trigonal WSiC<sub>2</sub> (P3m1, no. 156); DFT (PBEsol); energy of formation: 0.29 eV per atom
hexagonal TaMoSe<sub>4</sub> (P-6m2, no. 187); PBE+D3(BJ); lattice constant a: 3.363 Å; lattice constant c: 12.45 Å
monoclinic AgP<sub>2</sub> (P2<sub>1</sub>/c, no. 14); DFT (PBEsol); volume: 18.3 Å³ per atom [lab value: volume 18.76 Å³/atom (diffraction)]
orthorhombic MgZn<sub>2</sub>O<sub>3</sub> (Cmc2<sub>1</sub>, no. 36), nitrogen on the oxygen site (site 2 of 3), 16.7% N-doped; HSE06 hybrid DFT; calculated gap between filled and empty levels: 0.000 eV
(11-20)-oriented wurtzite AlN surface, film thickness 9.4 Å; AM05; electron affinity: 2.75 eV [lab value: AlN (P63mc): electron affinity 1.9 eV]
rhombohedral KLiTaNbO<sub>6</sub> (R3, no. 146); r2SCAN meta-GGA; calculated band gap: 3.30 eV
rhombohedral GeSi<sub>3</sub> (R-3m, no. 166), neutral silicon vacancy (next to 4 Si), 32-atom host supercell, Ge-rich regime; MS2 (remark: doubtful: it includes the strain energy of another functional's geometry); defect formation energy: 3.94 eV
(100)-oriented orthorhombic RuFe<sub>2</sub> surface (Fmmm, no. 69), film thickness 5.7 Å; DFT (PBEsol); density of states within about 0.2 eV of the Fermi level: 1.171 states/eV per atom; spin polarisation near the Fermi level: -2.40 %; largest spin moment on one atom: 2.950 μB
(101)-oriented tetragonal SrCo<sub>2</sub>As<sub>2</sub> surface (I4/mmm, no. 139), film thickness 3.8 Å; RPBE (remark: doubtful: it includes the strain energy of another functional's geometry); surface energy: 0.74 J/m²
SbPbAsO6 (P312); MACE-MPA-0 (machine-learned potential) (remark: without LO-TO splitting); top optical phonon: 656 cm⁻¹
AuIn2 (Fm-3m), (110) surface, 11.6 Å film; r2SCAN meta-GGA; work function: 4.33 eV
orthorhombic WMoS<sub>2</sub>O<sub>2</sub> (Cmmm, no. 65); PET-MAD-S 1.6 (machine-learned potential); bulk modulus: 210 GPa
Ni<sub>2</sub>GeSi, thin film exposing the (100) face, thickness ≈ 9 Å, V substituted for the outermost Ge; PBE+rVV10L; net moment: 0.25 μB per atom
(010)-oriented orthorhombic HfZrO<sub>4</sub> surface (Pmmn, no. 59), film thickness 3.6 Å; revPBE (remark: doubtful: it includes the strain energy of another functional's geometry); surface energy: 0.64 J/m²
tetragonal ZrVSi (P4/nmm, no. 129); DFT (PBE); energy of formation: -0.77 eV per atom
(110)-oriented tetragonal TiWRh<sub>2</sub> surface (P4/mmm, no. 123), film thickness 7.9 Å; rev-vdW-DF2; work function: 4.50 eV
2H-NbS<sub>2</sub>, 2D sheet, 2-layer stack; PBE+D3(BJ); mean distance to the nearest neighbour: 2.467 Å; height between the outermost atoms: 9.129 Å; mean spacing of the layers: 5.994 Å
monoclinic Nb<sub>6</sub>BC<sub>3</sub> (C2, no. 5), neutral niobium vacancy (site 4 of 4), 30-atom simulation cell; r2SCAN meta-GGA; mean outward shift of the defect site's first shell of neighbours: 0.102 Å; largest shift of a host atom: 0.602 Å
NbWS2Se2 (P3m1); r2SCAN+SOC; density of states within about 0.4 eV of the Fermi level: 0.371 states/eV per atom
(010)-oriented monoclinic InGaAlP<sub>3</sub> surface (Cm, no. 8), film thickness 4.0 Å; HSE06@PBE; calculated band gap: 2.82 eV
BiSb3SeTe5 (Cm), neutral Te-on-Sb antisite (site 2 of 3), 30-atom cell, from the pure elements; PBE+D3(BJ); defect formation energy: 0.87 eV
orthorhombic WMoSe<sub>4</sub> (Pmma, no. 51), 2D sheet, 2-layer stack; HSE06@PBE; ionization potential: 5.22 eV
(110)-oriented orthorhombic TiGeSi surface (F222, no. 22), film thickness 4.3 Å; DFT (PBE) (remark: doubtful); density of states within about 0.2 eV of the Fermi level: 0.472 states/eV per atom
In2CS (R3m), (11-20) surface, 3.8 Å film; DFT (PBE); surface energy: 0.60 J/m²
hexagonal MgS (P6<sub>3</sub>mc, no. 186), mercury on the magnesium site (site 4 of 4), substitution level 1/24; revPBE+D3(BJ); calculated widest gap near the Fermi level: 2.807 eV; calculated gap between filled and empty levels: 2.807 eV
tetragonal Mg<sub>2</sub>SSe (I-4m2, no. 119), nitrogen on the sulfur site, substitution level 1/8; DFT (PBE); lattice constant a: 8.149 Å; lattice constant c: 11.62 Å; mean distance from the doped site to its 4 nearest neighbours: 2.068 Å; change in volume per atom: -3.188 %
PbTe (Fm-3m), Bi substituting for Te, 1 in 16; DFT-LDA; calculated widest gap near the Fermi level: 0.328 eV; calculated gap between filled and empty levels: 0.000 eV [lab value: undoped PbTe (rock salt, Fm-3m): band gap 0.31 eV (300 K)]
(0001)-oriented alpha-quartz SiO<sub>2</sub> surface, film thickness 7.3 Å; PBE+D3; electron affinity: 4.79 eV [lab value: SiO2 (phase not stated): electron affinity 0.9 eV]
Hf3Co2Ge3 (Cmcm), (001) surface, 19.7 Å film; DFT (PBEsol); calculated band gap: 0.00 eV
HfTi2N3 (I4/mmm), Nb substituting for Hf, 1 in 5; LAK; density of states within about 0.4 eV of the Fermi level: 0.381 states/eV per atom
trigonal GeSe<sub>2</sub> (P-3m1, no. 164), phosphorus on the selenium site, 25% P-doped; rev-vdW-DF2; density of states within about 0.4 eV of the Fermi level: 0.346 states/eV per atom
HfSSe (P-3m1), sheet, 4 layers; PBE0@PBE; calculated smallest direct gap: 3.170 eV